[HSE06+D3] indium monoselenide (InSe) (space group C2/m), -0.75% (100) biaxial strain (remark: without LO-TO splitting): highest phonon wavenumber at q = 0 (without LO–TO splitting) = 229 1/cm; vs expt.: unstrained InSe (γ (3R), R3m): highest zone-centre phonon 225 cm⁻¹ (single crystal, A1 nonpolar mode, Raman scattering)
[r²SCAN] GeSnO4 (space group Cc): frequency of the lowest Γ-point optical mode (negative values denote imaginary frequencies) = 19.10 1/cm, one-third of the trace of the high-frequency dielectric tensor = 2.726, direction-averaged n(0) = 1.651
[r2SCAN+rVV10] Ni4 Sn1 Zr1 (space group F-43m), at the lattice parameters of ZrNi4Zn: N(E) within ~0.2 eV of E_F = 0.836 states/eV per atom
[r2SCAN+D3(BJ)] Ba1 Rh2 Zn1 (space group R-3m): V/N = 23.1 Å³ per atom
[PBEsol] indium monosulfide (InS) (space group Pnnm), -0.5% (001) biaxial strain: E_strain = 0.345 meV per atom, mean in-plane normal stress in the tension-positive convention = -0.484 GPa
[r²SCAN] Hf1 Mo1 Ni1 Si2 (space group I-4m2): N(E) within ~0.2 eV of E_F = 0.616 states/eV per atom
[SevenNet-0 (machine-learned potential)] Nb2Mo2CN3 (space group P2/m): frequency of the lowest Γ-point optical mode (negative values denote imaginary frequencies) = -95.08 1/cm
[PBEsol] Ga1 Ge4 Mn4 Zn3 (space group Amm2): V/N = 14.2 Å³ per atom
[r2SCAN+rVV10] Cd3 Hg3 Se2 Te4 (space group Cm), uniaxially strained by -1.2% along [010]: computed E_g (direct) = 0.186 eV
[r²SCAN] LiZrCu4 (space group F-43m): frequency of the lowest Γ-point optical mode (negative values denote imaginary frequencies) = 116.7 1/cm
[AM05] Sr2Ag2AsPO8 (space group Amm2): one-third of the trace of the high-frequency dielectric tensor = 3.553, direction-averaged n(0) = 1.885
[AM05] tantala (Ta2O5) (space group Pmmn), (001) in-plane biaxial strain of -3%, no out-of-plane cell relaxation: computed E_g (direct) = 3.165 eV; vs expt.: unstrained Ta2O5 (Amm2): band gap 4.0 eV (powder, diffuse reflectance)
[r²SCAN] Ba2MgCu (space group R3m): V/N = 42.3 Å³ per atom
[r²SCAN] Ag1 Ni4 Zr1 (space group F-43m), +2.4% (001) biaxial strain: mass per unit volume = 9.020 g/cm3, mean distance to the closest neighbouring atom = 2.517 Å, shortest Ni–neighbor distance in the first coordination shell = 2.388 Å, longest Ni bond length in the first coordination shell = 2.465 Å, relative change in the (001) interplanar spacing = -2.125 %
[HISS] Cs1 Nb1 Rb2 Se3 Te1 (space group Cm), uniaxially strained by +1% along [010]: V/N = 40.3 Å³ per atom
[GFN1-xTB (tight binding)] Al2Ga2SbAs3 (space group Pmm2), +0.75% biaxial strain in the (001) plane: frequency of the lowest Γ-point optical mode (negative values denote imaginary frequencies) = 16.11 1/cm
[PBEsol] As1 Mn3 Rh1 (space group P-4m2) (remark: doubtful): lattice parameter c = 5.604 Å
[PBEsol] Li3InAl2Se6 (space group I-4): formation energy = -0.99 eV atom⁻¹
[PBEsol] orthorhombic lanthanum yttrium oxide (space group Pnma), at 6 GPa (remark: without LO-TO splitting): highest phonon wavenumber at q = 0 (without LO–TO splitting) = 633 1/cm
[HSE06] CrB-type yttrium monosilicide, +1.5% (100) biaxial strain: frequency of the lowest Γ-point optical mode (negative values denote imaginary frequencies) = 152.9 1/cm
[WC] SrMgPdGe2 (space group I-4m2): V/N = 20.7 Å³ per atom
[PBEsol] ordered CaSe0.25Te0.75 (space group Cmmm), uniaxially strained by -3% along [010] (remark: doubtful): static dielectric constant ε_0 = 12.7
[r²SCAN] As4 Cd2 Si1 Sn1 (space group I-42m): formation energy = -0.16 eV atom⁻¹
[HSE06] CsKNaSb (space group P-3m1), -3% uniaxial strain along [11-20]: computed energy band gap = 0.93 eV